We ran PBE+D3(BJ) on a two-dimensional structure of Sn₂S₃Se (Cm) (N = 3 layers) (remark: doubtful) and found that its electron affinity is 5.1 eV.

We ran LAK on a sheet of SnSb2Te4 (R-3m) (1 layer) and found that its ionization energy is 4.7 eV.

When substitutional Hf on the Sc site in hexagonal Laves phase Os₂Sc (substitution level 1/12) is calculated with r2SCAN, the density of states within about 0.4 eV of the Fermi level is 0.850 states/eV per atom.

We ran SCAN on NiPtSi₂ (P4mm) and found that its density of states within about 0.4 eV of the Fermi level is 0.268 states/eV per atom.

When the (110) surface of β1-NiZn (P4/mmm) (7.5 Å film) is calculated with LDA (remark: doubtful: it includes the strain energy of another functional's geometry), the surface energy is 2.5 J/m2.

When the (11-20) surface of Cd4HgTe5 (R3m) (9.2 Å film) is calculated with MACE-MPA-0 (machine-learned potential), the surface energy is 0.1 J/m2.

We ran r2SCAN on TaScN₂O (Cmmm) (remark: doubtful) and found that its hole mass (harmonic mean over directions) is 0.660 m_e.

We ran r2SCAN on ZrMg₂O₄ (I-42d) and found that its mean electron effective mass is 0.46 m_e.

When HgCdZnMgSe₄ (Pm) is calculated with MACE-MPA-0 (machine-learned potential), the transverse speed of sound in a polycrystal is 1.733 km/s and the elastic Debye temperature is 191.0 K.

When a two-dimensional structure of 4H-CdI₂ (N = 2 layers) is calculated with LDA, the ionization energy is 6.4 eV.

We ran PBEsol on Ni3IrSi4 (Pm) and found that its lattice constant a is 5.194 Å, its lattice constant b is 3.345 Å and its lattice constant c is 5.746 Å.

When GeSiO4 (C2221) is calculated with LDA, the calculated widest gap near the Fermi level is 4.366 eV and the calculated gap between filled and empty levels is 4.366 eV.

We ran PBE0@PBE on AlTaO4 (P2/c) and found that its calculated widest gap near the Fermi level is 6.230 eV and its calculated gap between filled and empty levels is 6.230 eV.

We ran PET-OMAD-S (machine-learned potential) on a neutral Al monovacancy (site 3 of 5) in Al₇PtTi₄ (Pmmm) (relative to the pure elements, supercell of 24 atoms) and found that its formation energy is 2.4 eV.

When a neutral Al monovacancy in α-Al₂O₃ (40 atoms per supercell) is calculated with r2SCAN, the net spin moment of the cell is 3 μB and the largest spin moment on one atom is 0.449 μB.

We ran PBEsol on the (0 0 1) surface of PbHgBa (C2/m) (12.2 Å thick) and found that its surface energy is 0.5 J/m2.

When body-centered cubic Ta is calculated with PBE, the lattice constant a is 3.319 Å, the density is 16.43 g/cm³, the mean distance to the nearest neighbour is 2.875 Å and the mean distance from Ta to its 8 nearest neighbours is 2.875 Å. In the lab, it shows a = 3.303 Å (bcc, bulk) and a density of 16.6 g/cm³ (bulk).

We ran PBEsol on TiHfSr₂O₆ (Fm-3m) and found that its bulk modulus is 181 GPa.

When a neutral Pb vacancy (next to 3 S and 3 Se) in Pb2SnS2Se (P3m1) (24-atom cell, from the pure elements) is calculated with RPBE (remark: doubtful: it includes the strain energy of another functional's geometry), the formation energy is 1.1 eV.

We ran PBEsol on Co substituting for Al (site 2 of 2) in ScGaAl2O6 (R3) (1 in 8) and found that its lattice constant a is 4.988 Å, its lattice constant c is 13.34 Å, its mean distance from the doped site to its 6 nearest neighbours is 1.929 Å and its change in volume per atom is -0.082 %.

We ran PBEsol on the (1 0 1) surface of GaHf₂ (I4/mcm) (8.3 Å thick) (remark: doubtful: it includes the strain energy of another functional's geometry) and found that its surface energy is 2.0 J/m2.

When the (0 0 1) surface of NbNiO₄ (P2/c) (5.0 Å thick) is calculated with PBEsol, the calculated band gap is 0.5 eV.

We ran rev-vdW-DF2 on substitutional S on the Se site (site 4 of 5) in Mo₂W₂Se₅Te₃ (P3m1) (substitution level 1/15) and found that its lattice constant a is 3.381 Å, its mean distance from the doped site to its 3 nearest neighbours is 2.436 Å and its change in volume per atom is -0.515 %.

When a sheet of MoSTe (P-3m1) (1 layer) is calculated with LDA, the cleavage energy is 0.2 J/m2.

When Zn₅MgS₂Se₃Te (Pm) is calculated with r2SCAN, the volume is 23 Å³/atom.

We ran PET-OMat-S (machine-learned potential) on substitutional Mg on the Sc site (site 1 of 3) in GaSc₅N₆ (C2/m) (substitution level 1/10) and found that its substitution energy is 3.2 eV.

We ran PBE on the (0 0 1) surface of α-cristobalite SiO₂ (P4₁2₁2) (8.9 Å thick) and found that its mean distance to the nearest neighbour is 1.607 Å, its distance between the film's outermost nuclei is 8.122 Å and its shortest distance between two atoms is 1.533 Å.

We ran revPBE on rhombohedral GaLaO₃ (R-3c) and found that its volume is 13 Å³/atom. Experimentally, GaLaO3 (R-3c) has a volume of 11.91 Å³/atom (diffraction).

When Zr substituting for Sc in ScCo2 (Fd-3m) (12.5% Zr) is calculated with PBE, the lattice constant a is 6.892 Å, the mean distance from the doped site to its 16 nearest neighbours is 2.891 Å and the change in volume per atom is 0.057 %.

When Pb substituting for Ga in GaAlNP (P3m1) (1 in 9) is calculated with rSCAN (remark: doubtful: it includes the strain energy of another functional's geometry), the substitution energy is 1.5 eV.

When Sn2SSe3 (P21/m) is calculated with r2SCAN+D3(BJ), the hole mass (harmonic mean over directions) is 0.449 m_e.

When the (110) surface of YScN2 (P4/mmm) (9.5 Å film) is calculated with LDA (remark: doubtful: it includes the strain energy of another functional's geometry), the surface energy is 1.2 J/m2.